DFT results

Compound, Space group, System, Method, Remark, Result, measured
Hf2ZrS6, C2/m, -, HSE06@PBE, -, calculated smallest direct gap 1.922 eV, -
SnSi7C8, Pm, +4.5% shear strain between [010] and [100], GGA-PBEsol, -, hole mass (harmonic mean over directions) 0.701 m_e; energy relative to the unstrained cell 11.51 meV/atom; shear stress 7.457 GPa, -
In2GaPSb2, Imm2, -, LDA, doubtful, shear modulus (Hill average) 27.63 GPa; Young's modulus (Hill average) 70.98 GPa; Poisson's ratio (Hill average) 0.284; Vickers hardness (empirical estimate) 4.172 GPa; longitudinal speed of sound in a polycrystal 4.077 km/s; transverse speed of sound in a polycrystal 2.238 km/s, -
Li2PdO2, Immm, -0.75% axial strain in the [010] direction, GGA-PBEsol, -, lowest optical phonon at the zone centre (negative if imaginary) 219.5 cm⁻¹; mean electronic relative permittivity 5.491, -
Mn3SnP, R-3m, -, RPBE, -, density of states within about 0.4 eV of the Fermi level 0.554 states/eV per atom; largest spin moment on one atom 2.931 μB, -
TiMoCr2, Fm-3m, -, PET-OMat-S (machine-learned potential), -, lowest optical phonon at the zone centre (negative if imaginary) 217.6 cm⁻¹, -
TiVCu2, Pmm2, -, r²SCAN, doubtful: it includes the strain energy of another functional's geometry, formation energy 0.18 eV/atom, -
manganese dioxide, P42nm, "(001) biaxial strain, ε = +1.5%", r²SCAN, -, volume 9.4 Å³/atom, unstrained MnO2 (P42/mnm): volume = 9.25 Å³/atom (diffraction)
Tl6NbAsSe8, P-43m, "(001) biaxial strain, ε = -3%", HSE06@PBE, -, calculated band gap 1.14 eV, -
GaAlBi2, R3m, constrained to the GaAlSb2 lattice, PET-OMat-S (machine-learned potential), -, shear modulus (Hill average) 19.50 GPa; Young's modulus (Hill average) 52.83 GPa; elastic constant C11 92.91 GPa; elastic constant C12 47.40 GPa; elastic constant C13 41.66 GPa; elastic constant C33 98.02 GPa, -
Pb2SSe, R-3m, -, HSE06@PBE, -, calculated band gap 0.59 eV, "PbS0.5Se0.5 (alloy, Fm-3m): band gap = 0.33 eV (300 K)"
Ti2SiPb, P-6m2, "(0001) biaxial strain, ε = -1.5%", GGA-PBE, -, volume 19.7 Å³/atom, -
BaPbHf2O6, P4/mmm, under an applied pressure of 5 GPa, GGA-PBEsol, -, lattice constant a 4.095 Å; lattice constant c 8.186 Å; density 9.645 g/cm³; mean distance to the nearest neighbour 2.212 Å; mean distance from the Hf site to its 6 nearest neighbours 2.047 Å, -
Mn2PtPd, Pmmm, +2.4% axial strain in the [100] direction, GGA-PBE, -, largest spin moment on one atom 3.806 μB, "unstrained Mn2PtPd (L1_0 (CuAu-I type), Pt/Pd disordered, P4/mmm): ordered moment = 4.093 μB (for Mn, 296 K, neutron powder diffraction)"
Ta2GeSi3, Amm2, -, BLYP, -, volume 16.0 Å³/atom, -
Ru3Rh, Pm-3m, -, PBE+D3(BJ), without LO-TO splitting, highest zone-center phonon frequency 186 cm-1, -
PbHg2SSe2, P-3m1, -, r²SCAN, -, formation energy -0.28 eV/atom, -
zinc indium selenide, Aem2, -, PET-MAD-S 1.6 (machine-learned potential), -, volume 27.4 Å³/atom, ZnIn2Se4 (I-4): volume = 26.60 Å³/atom (diffraction)
aluminum chloride, C2/m, "(001) biaxial strain, ε = +2%", GW (G0W0@PBE), -, calculated smallest direct gap 7.814 eV, -
Li7AgO4, P-43m, -, rSCAN, -, mean electron effective mass 0.56 m_e, -
PdCuAuSn, Pmm2, -, r²SCAN, -, longest distance from Pd to its first shell of neighbours 2.996 Å, -
hexagonal yttrium oxide, P-3m1, -, r²SCAN, -, lattice constant a 3.656 Å; lattice constant c 5.848 Å; density 5.538 g/cm³; mean distance to the nearest neighbour 2.271 Å, "Y2O3 (cubic, Ia-3): density = 5.03 g/cm³ (X-ray density)"
WMo3Se8, Pmm2, constrained to the WMo3S8 lattice, r2SCAN+rVV10, -, mean distance to the nearest neighbour 2.495 Å; mean distance from the Se site to its 3 nearest neighbours 2.495 Å, -
Mg2SnO4, Pbam, -, MACE-MPA-0 (machine-learned potential), -, volume 11.5 Å³/atom, -